{"formula": "V7Co6", "case": "(10-11) film, about 8 Å thick, with Ni for the outermost Co", "xc": "r²SCAN", "remark": "doubtful: the cells may differ in a second way, such as a distortion that only some of them made, so their differences needn't come from the stated change", "net magnetic moment [μB/atom]": 0.50}
{"formula": "DyPtGa", "sg": "Pnma, No. 62", "xc": "r²SCAN", "net magnetic moment [μB/atom]": 1.63}
{"formula": "Mg₂CoAl₃", "sg": "P6₃/mmc, No. 194", "case": "neutral antisite Mg on the Co sublattice, supercell size: 36 atoms", "xc": "LDA", "density of states within about 0.4 eV of the Fermi level [states/eV per atom]": 0.422}
{"formula": "CsPb2Cl5", "sg": "Immm", "case": "neutral Cl vacancy (4-fold site), 32-atom cell, from the pure elements", "xc": "GGA-PBEsol", "formation energy [eV]": 3.26}
{"formula": "Sc₂NiGa", "sg": "P4/mmm, No. 123", "case": "(110) face, film 4.5 angstroms in thickness", "xc": "HISS", "calculated band gap [eV]": 0.00}
{"formula": "NaIO₃", "sg": "Pnma, No. 62", "xc": "HSE", "lattice constant a [Å]": 6.448, "lattice constant b [Å]": 8.190, "lattice constant c [Å]": 5.773, "lab value": "a = 6.395, b = 8.128, c = 5.75 Å (diffraction, on the paper's own axes)"}
{"formula": "Sr2SbBr", "sg": "R-3m", "case": "(11-20) surface, 4.7 Å film", "xc": "r²SCAN", "ionization energy [eV]": 3.90}
{"formula": "CoAsTe", "sg": "P2₁3, No. 198", "xc": "HISS", "calculated band gap [eV]": 1.33}
{"formula": "Ba₂CaMgN₈", "sg": "C2, No. 5", "xc": "r²SCAN", "density [g/cm³]": 3.932, "mean distance to the nearest neighbour [Å]": 1.628, "lattice constant a [Å]": 13.73, "lattice constant b [Å]": 4.428, "lattice constant c [Å]": 6.579, "β of the conventional cell [°]": 107.7}
{"formula": "MgTiPt6", "sg": "P4/mmm", "case": "neutral Pt-on-Mg antisite, 32-atom cell, from the pure elements", "xc": "GGA-PBEsol", "formation energy [eV]": 2.78}
{"formula": "Zr3TaSe7Te", "sg": "Cm", "case": "sheet, 1 layer", "xc": "r2SCAN+rVV10", "cleavage energy [J/m2]": 0.32}
{"formula": "Ba₃Au₂In₇", "sg": "C2/m, No. 12", "case": "neutral Ba vacancy (20-fold site), supercell size: 36 atoms", "xc": "HSE", "density of states within about 0.4 eV of the Fermi level [states/eV per atom]": 0.412}
{"formula": "TiC", "sg": "P6₃/mmc, No. 194", "xc": "PET-OMat-S (machine-learned potential)", "volume [Å³/atom]": 10.8, "lab value": "TiC (Fm-3m): volume 10.13 Å³/atom (diffraction)"}
{"formula": "K₃GaH₆", "sg": "Fm-3m, No. 225", "xc": "PET-OMAD-S (machine-learned potential)", "formation energy [eV/atom]": -0.13}
{"formula": "Ti₃B₂", "sg": "P4/mbm, No. 127", "case": "neutral interstitial C, in the boron-rich limit, using a cell of 30 atoms", "xc": "LDA", "remark": "doubtful: it includes the strain energy of another functional's geometry", "formation energy [eV]": -0.58}
{"formula": "ordered Ta₀.₂₅Nb₀.₇₅Cr₂", "sg": "P-4m2, No. 115", "xc": "r²SCAN", "density of states within about 0.4 eV of the Fermi level [states/eV per atom]": 1.013, "energy of mixing from TaCr2 and NbCr2 in the Fd-3m structure [meV/atom]": -0.253}